First-principles data

Q: What does r2SCAN give for Mo<sub>2</sub>LaSi<sub>2</sub>C (space group P4/mmm)?
A: The density is 6.74 g cm⁻³, the formation energy with respect to competing phases is -41 meV/atom, the atomisation energy per atom is 5.87 eV atom⁻¹ and the N(E<sub>F</sub>) is 0.46 per eV per atom.

Q: What does r2SCAN give for alpha-V<sub>3</sub>S(110) surface?
A: The electron work function is 3.5 eV.

Task: estimate the r2SCAN result for Th<sub>3</sub>YAs<sub>4</sub> (space group Pm-3m).
Answer: magnetic moment 0.0 μB per atom

Task: estimate the r2SCAN result for AgGa2Te3I (space group P1).
Answer: volume 33 Å3/atom

Task: estimate the G0W0 with the Bethe-Salpeter equation (from r²SCAN) result for MgSr<sub>2</sub>BaSi<sub>2</sub>O<sub>8</sub> (space group P-3m1).
Answer: lowest direct exciton energy (G0W0+BSE) 7.43 eV and computed E<sub>b</sub> of the optical-gap exciton 0.61 eV

In the lab, SnCsCl3 (Pm-3m) shows a volume of 33.35 Å³/atom (diffraction).
Q: What does r²SCAN+rVV10 give for cubic perovskite SnCsCl<sub>3</sub>?
A: The volume is 34 Å3/atom.

Q: What does r2SCAN give for Fe5B3 (space group I4/mcm)?
A: The incompressibility is 226 GPa.

Task: estimate the r2SCAN result for KSi2N3 (space group Cmc21).
Answer: volume 11 Å3/atom

Q: What does r2SCAN give for Mn6Si2B (space group P-62m)?
A: The maximum local magnetic moment is 3.04 μ_B, the saturation magnetisation μ_0M_s is 1.91 T, the magnitude of the spin polarization at the Fermi level is 0.00 % and the energy advantage of parallel spin alignment over the best alternative arrangement is 31 meV per magnetic atom.

Task: estimate the r²SCANh result for ZrPbO<sub>4</sub> (space group I4<sub>1</sub>/a).
Answer: magnetic moment 0.0 μB per atom

Task: estimate the GLLB-SC result for Sr3Sc4O9 (space group R3).
Answer: computed difference between the direct and fundamental band gaps (GLLB-SC) 0.00 eV

As measured, ZnS (phase not stated) has an electronic permittivity of 5.13 (square of refractive index).
Task: estimate the r2SCAN result for wurtzite ZnS.
Answer: r2SCAN electronic dielectric constant 5.38

Task: estimate the r2SCAN result for CoMg (space group Fd-3m).
Answer: density 4.54 g cm⁻³, formation energy with respect to competing phases 42 meV/atom, atomisation energy per atom 3.18 eV atom⁻¹ and N(E<sub>F</sub>) 0.75 per eV per atom

Task: estimate the PBEsol+DMFT at 600 K, paramagnetic result for HfMoN (space group P4/nmm).
Answer: DMFT mass enhancement 1.06, DMFT Sommerfeld coefficient C<sub>el</sub>/T per formula unit 2.5 mJ/(mol K²), instantaneous local moment from dynamical mean-field theory 1.722 μ_B, DMFT persistent local moment 0.08 μ_B and energy gap from paramagnetic DMFT 0.0 eV

Task: estimate the HSE06 result for YSb<sub>3</sub>S<sub>6</sub> (space group P2<sub>1</sub>/m).
Answer: computed direct gap E<sub>g</sub>^dir 1.56 eV

Task: estimate the r2SCAN result for CoSc<sub>5</sub>(001) surface (space group C2/m).
Answer: specific surface energy 1.2 J/m2

Task: estimate the the RPA on formation and cohesion (on r²SCAN's orbitals) result for MnBa<sub>2</sub>O<sub>4</sub> (space group I4/mmm).
Answer: RPA cohesive energy 4.88 eV atom⁻¹

When Mo3Zn2O8 (P63mc) is measured, the smallest direct gap is 1.9 eV (single crystal, photoelectrochemical photocurrent spectrum).
Task: estimate the HSE06 result for Mo<sub>3</sub>Zn<sub>2</sub>O<sub>8</sub> (space group P6<sub>3</sub>mc).
Answer: computed direct gap E<sub>g</sub>^dir 3.00 eV and density 6.38 g cm⁻³

Q: What does r2SCAN give for LiMnO<sub>4</sub>·3H<sub>2</sub>O (space group P6<sub>3</sub>mc)?
A: The magnetic moment is 0.0 μB per atom.

Q: What does r2SCAN give for the (123) surface of Ta5NiRu6 (space group Immm) (no spin)?
A: The electron work function is 4.7 eV.

Q: What does spin-polarised G0W0@HSE06 give for FeSbO<sub>2</sub>F<sub>2</sub> (space group C2/c) (start: HSE06)?
A: The energy of the lowest unoccupied d state relative to the CBM (G0W0 on HSE06) is 0.00 eV.

Q: What does r2SCAN give for K<sub>2</sub>B<sub>2</sub>S<sub>7</sub> (space group C2/c)?
A: The formation energy from the elements is -0.8 eV atom⁻¹.

Q: What does r²SCAN+rVV10 give for ZnMg<sub>2</sub>S<sub>3</sub> (space group Cc)?
A: The magnetic moment is 0.0 μB per atom.

Task: estimate the r2SCAN result for Ni<sub>5</sub>Sc(30-31) surface (space group P6/mmm).
Answer: specific surface energy 2.2 J/m2

Task: estimate the HSE06 result for CuBa<sub>2</sub>TeO<sub>6</sub> (space group I4/mmm).
Answer: computed E<sub>g</sub> 3.0 eV

Q: What does HSE06 give for In2AlAsS3 (space group Cm)?
A: The computed E<sub>g</sub> is 1.4 eV.

Task: estimate the HSE06 result for AgGaS<sub>2</sub>O<sub>8</sub> (space group C2/m).
Answer: computed E<sub>g</sub> 5.1 eV

Task: estimate the r2SCAN result for Fe<sub>3</sub>Ge<sub>2</sub>Si (space group P6/mmm).
Answer: volume 14 Å3/atom

Q: What does r2SCAN give for Zn<sub>4</sub>TcZr<sub>5</sub> (space group P4/mmm)?
A: The magnetic moment is 0.0 μB per atom.

Q: What does r2SCAN give for AlYCaO<sub>4</sub> (space group I4mm)?
A: The incompressibility is 180 GPa.

Q: What does r2SCAN give for Li3SbO4 (space group P2/c)?
A: The formation energy from the elements is -2.0 eV atom⁻¹.

Q: What does r²SCAN+U give for NiAg<sub>3</sub>F<sub>6</sub> (space group P2<sub>1</sub>/c)?
A: The incompressibility is 78 GPa.